Simulation summary

1. SnSi3 (space group No. 164), at the lattice parameters of GeSi3: SCAN DOS near E_F (about ±0.2 eV) 0.083 states/eV per atom
2. NbMoPd (space group P4/nmm), +2% biaxial strain in the (001) plane: CHGNet 0.3.0 (machine-learned potential) (remark: without LO-TO splitting) highest-frequency Γ mode without LO–TO splitting 160 1/cm
3. NbWS2TeSe (space group No. 6): rVV10 V/N 21.9 A^3/atom
4. YZnIn5 (space group P4/mmm): DFT-HSE06 lowest zone-centre optic mode frequency (negative when imaginary) 54.79 1/cm
5. CdCaAsH (space group No. 186), ε_[11-20] = +0.5%, uniaxial: r2SCAN+D3(BJ) ε(0) 15.1
6. NbBa2O4 (space group No. 139): DFT-PBEsol bulk modulus B_0 126 GPa
7. InAl3Ba2Se4Te4 (space group No. 6): DFT-r2SCAN mean clamped-ion dielectric constant 5.560, mean long-wavelength refractive index 2.358
8. HfSiO4 (space group I41/amd): DFT-r2SCAN a 6.582 Å, unit-cell edge length c 5.972 Å, crystallographic density D_x 6.947 g/cm^3, mean nearest-neighbor separation 1.705 Å, mean interatomic distance between silicon and its 4 nearest neighbouring atoms 1.623 Å; vs measured: a = 6.572, c = 5.963 Å (zircon), density = 7 g/cm³ (hafnon, zircon type)
9. AlB2N2P (space group I-4m2): DFT-HSE06 theoretical VBM–CBM gap 2.10 eV
10. SnZnF6 (space group No. 148): DFT-HSE06 lowest zone-centre optic mode frequency (negative when imaginary) 81.03 1/cm
11. Zn6Te5Se (space group No. 8): GW (G0W0 from HSE06) theoretical VBM–CBM gap 2.25 eV
12. Sc3AlN4 (space group R-3m), +2% biaxial strain in the (0001) plane, other dimensions held: DFT-PBEsol strain energy per atom 13.63 meV per atom, average in-plane normal stress (+ tensile, − compressive) 10.38 GPa
13. IrCoLaGe2 (space group No. 119): BLYP V/N 19.4 A^3/atom
14. spinel Zn2SiO4: AM05 lowest zone-centre optic mode frequency (negative when imaginary) 97.33 1/cm
15. MgCdZn (space group Imma): DFT-PBEsol (remark: without LO-TO splitting) highest-frequency Γ mode without LO–TO splitting 247 1/cm
16. Y2O3 (space group No. 60): DFT-PBEsol (remark: without LO-TO splitting) highest-frequency Γ mode without LO–TO splitting 565 1/cm; vs measured: Y2O3 (Ia-3): highest zone-centre phonon = 592 cm⁻¹ (powder, Raman)
17. Ba4SrTe5 (space group R-3m), +1.2% uniaxial strain along [0001]: DFT-HSE06 lowest zone-centre optic mode frequency (negative when imaginary) 34.21 1/cm
18. Co3Mg2As (space group No. 166): DFT-HSE06 theoretical VBM–CBM gap 0.00 eV
19. Ta6Te3S (space group No. 38), ε_[010] = -3%, uniaxial: r2SCAN+D3(BJ) lowest zone-centre optic mode frequency (negative when imaginary) 26.84 1/cm
20. ZnAgAu2 (space group No. 123), 6 GPa: PET-MAD-S 1.6 (machine-learned potential) lowest zone-centre optic mode frequency (negative when imaginary) 65.66 1/cm
21. AlIn2N3 (space group No. 119): DFT-HSE06 theoretical VBM–CBM gap 1.55 eV
22. GeS2 (space group No. 122), +3% (001) biaxial strain: HISS theoretical VBM–CBM gap 4.41 eV; vs measured: unstrained GeS2 (amorphous): optical gap = 3.2 eV (298 K, approximate)
23. Hg2Mg2Se3Te (space group No. 156), -1% (0001) biaxial strain: DFT-r2SCAN lowest zone-centre optic mode frequency (negative when imaginary) 17.78 1/cm
24. AlMoTi2 (space group No. 225): DFT-r2SCAN a 6.334 Å, crystallographic density D_x 5.715 g/cm^3, mean nearest-neighbor separation 2.743 Å
25. AuRhS2 (space group R-3m): DFT-PBEsol m_e* 0.33 m_e
26. AgPdZn3 (space group No. 15), 7.5 GPa: DFT-HSE06 DOS near E_F (about ±0.2 eV) 0.230 states/eV per atom
27. NbZrF6 (space group No. 225), at the lattice parameters of TiNbF6: TPSS (remark: doubtful: a missing or small moment may come from starting with too little spin, or none) DOS near E_F (about ±0.2 eV) 0.939 states/eV per atom
28. SnCd3SeTe3 (space group No. 123): SCAN (remark: doubtful: it includes the strain energy of another functional's geometry) E_f -0.34 eV per atom
29. Na5KH4F2 (space group No. 8): DFT-HSE06 (remark: doubtful) direction-averaged hole mass m_h (harmonic mean) 2.473 m_e
30. SnHgYb (space group No. 186), +2% biaxial strain in (0001), no Poisson relaxation: MACE-MPA-0 (machine-learned potential) strain energy per atom 9.125 meV per atom, average in-plane normal stress (+ tensile, − compressive) 2.629 GPa
31. IrNiRu (space group No. 107): r2SCAN+rVV10 DOS near E_F (about ±0.2 eV) 1.217 states/eV per atom, average electron speed at the Fermi level 3.872 10⁵ m/s, Drude plasma energy ħω_p averaged over directions 7.057 eV, Drude plasma frequency for light polarized in the basal plane 7.485 eV, intraband plasma energy for polarisation parallel to the c axis 6.112 eV, direction-averaged ρλ 4.832 10⁻¹⁶ Ω m²
32. Al2Ga2As3Sb (space group No. 160): DFT-HSE06 theoretical VBM–CBM gap 0.72 eV